DFT results

tetragonal YOCl
functional: GGA-PBE
remark: without LO-TO splitting
highest zone-center phonon: 504 cm-1

Ga8PAs6Sb (Pmm2), -2% biaxial strain in the (001) plane
functional: GGA-PBEsol
longest distance from Ga to its first shell of neighbours: 2.571 Å
strain normal to the (001) plane: 1.793 %

Lu2CH2 (I-4m2, No. 119)
functional: rSCAN
electron effective mass: 1.46 m_e

ordered W0.5Mo0.5Se1.5Te0.5, atomically thin sheet, -1.5% uniaxial strain along the shortest lattice vector
functional: HSE06@PBE
remark: doubtful
ionization potential: 5.37 eV

Ba2Ti2O5S (Pmm2, No. 25)
functional: MACE-MPA-0 (machine-learned potential)
volume: 15.5 Å³/atom

SbI3Cl8 (P-1), +1% uniaxial strain along [100]
functional: PBE+D3(BJ)
remark: doubtful
hole mass (harmonic mean over directions): 3.196 m_e

Cs2InScBr6 (Fm-3m)
functional: GGA-PBE
shear modulus (Hill average): 5.71 GPa
Young's modulus (Hill average): 15.66 GPa
elastic constant C11: 43.51 GPa
elastic constant C12: 8.81 GPa
elastic constant C44: 2.09 GPa

HfSi6C7 (R3m, No. 160)
functional: GFN1-xTB (tight binding)
hole mass (harmonic mean over directions): 2.006 m_e

Ni-Au-Cu-Sn compound Ni4AuCuSn2 (R-3m, No. 166)
functional: GGA-PBE
volume: 14.2 Å³/atom

GaBN2 (R3m)
functional: DFT-LDA
volume: 8.4 Å³/atom

lead hafnium tin oxide Pb2HfSnO6 (I4mm, No. 107)
functional: GGA-PBE
remark: doubtful: it includes the strain energy of another functional's geometry
energy relative to the Pmm2 order: -11.29 meV/atom

ordered Cd0.5Zn0.5S (P63mc, No. 186)
functional: GLLB-SC
hole mass (harmonic mean over directions): 0.495 m_e

Y2TaPO8 (Cm, No. 8)
functional: SevenNet-l3i5 (machine-learned potential)
volume: 11.9 Å³/atom

Cu-Au-Sn compound Cu5AuSn2 (Amm2, No. 38), (010) in-plane biaxial strain of +0.5%
functional: GGA-PBEsol
density of states within about 0.2 eV of the Fermi level: 0.259 states/eV per atom

CrMnSe2 (P-3m1), at 10 GPa
functional: DFT-LDA
remark: not the ground state
density of states within about 0.2 eV of the Fermi level: 0.762 states/eV per atom
spin polarisation near the Fermi level: -13.10 %
largest spin moment on one atom: 3.460 μB

tin oxide SnO, atomically thin sheet
functional: GGA-PBEsol
lattice constant a: 3.345 Å
mean distance to the nearest neighbour: 2.129 Å
height between the outermost atoms: 2.676 Å

NaLaPI (P4/mmm, No. 123)
functional: PBE+D3
bulk modulus: 47 GPa

Ba3CoV2O9 (P-3m1)
functional: PBE+U
largest spin moment on one atom: 2.710 μB

gadolinium rhodium boride Gd3Rh5B2 (P4/mbm, No. 127)
functional: PBE+U
volume: 16.2 Å³/atom

alpha-Zr (P63/mmc), -1% uniaxial strain along [11-20]
functional: GGA-PBEsol
calculated band gap: 0.00 eV
experimental value: unstrained Zr (hexagonal, P63/mmc): band gap = 0 eV (a metal, no gap)

lithium strontium tin sulfide Li2SrSnS4 (I-42m, No. 121)
functional: GW (G₀W₀@PBEsol)
calculated band gap: 3.88 eV
experimental value: band gap = 3.1 eV (tetragonal)

ordered Sb2Se1.5Te1.5, atomically thin sheet, isotropic in-plane strain of +1.5%
functional: HSE06@PBE
calculated smallest direct gap: 1.267 eV

In2Ga3YN6 (P3m1), +0.75% biaxial strain in the (0001) plane
functional: HSE06@PBE
calculated smallest direct gap: 1.567 eV

ordered In0.5Ga0.5N (P3m1, No. 156), (0001) in-plane biaxial strain of +2.4%
functional: GW (G₀W₀@PBE)
calculated smallest direct gap: 0.757 eV
experimental value: In0.5Ga0.5N (alloy, wurtzite, P63mc): band gap = 1.75 eV (film, 295 K, optical absorption)

Ni-Fe compound Ni3Fe (C2/m, No. 12), (001) in-plane biaxial strain of +1%
functional: GGA-PBE
lattice constant a: 8.385 Å
lattice constant b: 2.524 Å
lattice constant c: 4.316 Å
density: 8.580 g/cm³
mean distance to the nearest neighbour: 2.494 Å
shortest distance from Fe to its first shell of neighbours: 2.500 Å

W2MoS6, sheet, +4.8% uniaxial strain along a shortest lattice vector, other dimensions held
functional: PBE+rVV10L
electron affinity: 4.32 eV

MgCoGeO4 (Imma, No. 74), (010) in-plane biaxial strain of +0.5%
functional: rigid-ion Morse (force field)
volume: 10.6 Å³/atom

ordered Sn0.625Ge0.375 (P-43m, No. 215)
functional: r²SCAN
formation energy: 0.04 eV/atom

ordered In0.25Sc0.75N (P-6m2, No. 187)
functional: HSEsol
calculated band gap: 2.15 eV

W2Mo (Cmme), +3.6% biaxial strain in the (001) plane
functional: r²SCAN
longest distance from W to its first shell of neighbours: 2.847 Å
strain normal to the (001) plane: -2.839 %

TaWCo6 (P-6m2), spins alternating (0001) planes
functional: GGA-PBE
density: 12.64 g/cm³
mean distance to the nearest neighbour: 2.492 Å

GeSe, atomically thin sheet, isotropic in-plane strain of +1%
functional: GGA-PBE
lowest optical phonon at the zone centre (negative if imaginary): 71.83 cm⁻¹